K₃Co₈Te₈ in P4/mmm
functional: r2SCAN
remark: the magnetic order is undecided
net spin moment: 0.00 μ_B/atom

SnGe4Si3 in I-42m
functional: r2SCAN
net spin moment: 0.00 μ_B/atom

PtGe₂S₂ in R3̄
functional: r2SCAN+rVV10
net spin moment: 0.00 μ_B/atom

TiPd₃ in I4/mmm
functional: PBEsol
net spin moment: 0.00 μ_B/atom

ordered AcMg₀.₅Cd₁.₅Al₂ in P4̄m2
functional: PBEsol
net spin moment: 0.00 μ_B/atom

Si₇As₅ in P2/m
functional: r2SCAN
net spin moment: 0.00 μ_B/atom

La₄AlS₃ in Pm3̄m
functional: PBEsol
net spin moment: 0.00 μ_B/atom

ordered RbGa₀.₅Al₀.₅Sn₂ in Cc
functional: r2SCAN
net spin moment: 0.00 μ_B/atom

NaTeO₃ in R3
functional: r2SCAN
net spin moment: 0.00 μ_B/atom

GaAlTeO6 in Cmmm
functional: HSE06
net spin moment: 0.00 μ_B/atom

Li₅Ga₂Al₂ in P3̄m1
functional: PBEsol
net spin moment: 0.00 μ_B/atom

MgTi₂N₃ in Immm
functional: PBEsol
net spin moment: 0.00 μ_B/atom

Hf2RhPt in Cmcm
functional: r2SCAN
net spin moment: 0.00 μ_B/atom

L12 HfAl3 in Pm-3m
functional: r2SCAN
net spin moment: 0.00 μ_B/atom

LiTaSF4 in P4/nmm
functional: r2SCANh
net spin moment: 0.00 μ_B/atom

Ta₃Ge in Pnma
functional: r2SCAN
net spin moment: 0.00 μ_B/atom

Li₃Sn₃Ge₂ in P6₃/mcm
functional: r2SCAN
net spin moment: 0.00 μ_B/atom

In5S6 in P-3m1
functional: r2SCAN
net spin moment: 0.00 μ_B/atom

SrSi₂ in P4₂/mmc
functional: r2SCAN
net spin moment: 0.00 μ_B/atom

Pt₅Al₂O₄ in R3̄m
functional: r2SCAN
net spin moment: 0.00 μ_B/atom

Lu₃PtAu₂Sn₃ in Imm2
functional: PBEsol
net spin moment: 0.00 μ_B/atom

Mn₃Te in P1̄
functional: r2SCAN
remark: the magnetic order is undecided
net spin moment: 0.00 μ_B/atom

ordered In₀.₈₇₅Al₀.₁₂₅Sb in F4̄3m
functional: r2SCAN+rVV10
net spin moment: 0.00 μ_B/atom

Lu6TcO12 in R-3
functional: r2SCAN
remark: the magnetic order is undecided
net spin moment: 0.05 μ_B/atom

Fe₃GaTe₂ in P6₃/mmc
functional: PBEsol
remark: the magnetic order is undecided
net spin moment: 0.95 μ_B/atom
experiment: saturation moment per atom = 0.8039 μB (hexagonal layered, 2 K, SQUID magnetometry)

DyFeB₄ in Cmmm
functional: r2SCAN
remark: 4f moments left out
net spin moment: 0.25 μ_B/atom

spinel LiV₂O₄
functional: SCAN
net spin moment: 0.43 μ_B/atom

Cs6MnFeO6 in P21
functional: r2SCAN+U
remark: the magnetic order is undecided
net spin moment: 0.07 μ_B/atom

Sr3Ca6Sn2GeS12 in Pmm2
functional: r2SCAN+rVV10
net spin moment: 0.00 μ_B/atom

Ag₂BeSiO₄ in C222₁
functional: r2SCAN
net spin moment: 0.00 μ_B/atom

Ti₄VC₄ in C2/m
functional: r2SCAN
net spin moment: 0.00 μ_B/atom

PbBi₄Mg₂Ti₃O₁₅ in P1
functional: HSE06
net spin moment: 0.00 μ_B/atom